1. AlMo4 [I4/m, no. 87]: r2SCAN density of states within about 0.2 eV of the Fermi level 0.530 states/eV per atom
2. SrAgSn [P6_3/mmc, no. 194]: HSE06 calculated band gap 0.00 eV
3. Zr2Si [I4/mcm], +0.8% biaxial strain in the (001) plane: r2SCAN strain normal to the (001) plane -0.462 %
4. BeZn2S3 [Imm2, no. 44]: r2SCAN hole mass (harmonic mean over directions) 0.481 m_e
5. NiCo2Sn2 [P-6m2]: HSE12 (remark: not the ground state) calculated band gap 0.00 eV
6. Ni2CuAl [I4/mmm]: MS-B86bl energy of formation -0.41 eV/atom; vs expt.: Ni2CuAl (alloy, Pm-3m): formation enthalpy -155.6 kJ/mol (high-temperature direct reaction calorimetry)
7. TaMoS3Te [P3m1], +2% biaxial strain in the (0001) plane: HSE06+D3(BJ) calculated band gap 0.00 eV
8. LiScAuIn [F-43m, no. 216]: r²SCANh calculated smallest direct gap 1.461 eV
9. ordered Mg0.5Cd0.25Zn0.25Se0.25S0.75 [Cm, no. 8]: r2SCAN hole mass (harmonic mean over directions) 0.515 m_e, highest zone-centre vibration of the computed cell 344.4 cm⁻¹, energy of mixing from Mg2CdZnSe4 and Mg2CdZnS4 in the I-42m structure 3.932 meV/atom
10. ordered LaRuSi0.75Ge0.25 [I4mm, no. 107]: PET-OMAD-S (machine-learned potential) volume 21.1 Å³/atom
11. Sr2CuCoSi2 [P-4m2]: AM05 calculated band gap 0.00 eV
12. NbZn2Ga [P4/mmm, no. 123], uniaxially strained by -1.5% along [100]: HSE06 volume 15.1 Å³/atom